First-principles data

1. Cl6 Cs2 Hg1 Sr1 (Fm-3m, No. 225): r2SCAN meta-GGA cell volume per atom 33.2 Å³/atom
2. Cd1 Pb1 S3 Sn1 (Pmn21, No. 31): r2SCAN meta-GGA cell volume per atom 24.2 Å³/atom
3. Au3 Pb1 Sr2 (R-3m, No. 166): PET-OMat-S (machine-learned potential) cell volume per atom 25.9 Å³/atom
4. Hg1 Mg2 O5 Zn2 (R3m, No. 160), under 3 GPa: HSE06 hybrid DFT cell volume per atom 12.5 Å³/atom
5. Au1 Cl1 Li2 (Fm-3m, No. 225): rSCAN cell volume per atom 18.5 Å³/atom
6. HfNH (F-43m): PET-OMAD-S (machine-learned potential) cell volume per atom 9.9 Å³/atom
7. Bi2 Ca1 Zr1 (R-3m, No. 166), uniaxial [1-100] strain of +1.2%: PET-OMat-S (machine-learned potential) cell volume per atom 30.4 Å³/atom
8. SrCaNi2Ag2Si4 (C222): HISS cell volume per atom 17.5 Å³/atom
9. K1 Na2 O8 V1 (I-42m, No. 121): LDA+U cell volume per atom 11.8 Å³/atom
10. Cr1 F6 Mg1 (R-3, No. 148): r2SCAN meta-GGA cell volume per atom 12.0 Å³/atom [measured: volume = 12.29 Å³/atom (diffraction)]
11. O6 Pb3 Sn1 (R-3, No. 148), uniaxial [11-20] strain of +1%: MACE-MPA-0+D3(BJ) (machine-learned potential) cell volume per atom 14.7 Å³/atom
12. Na2LiH2At (I4/mmm): PET-MAD-S 1.6 (machine-learned potential) cell volume per atom 18.9 Å³/atom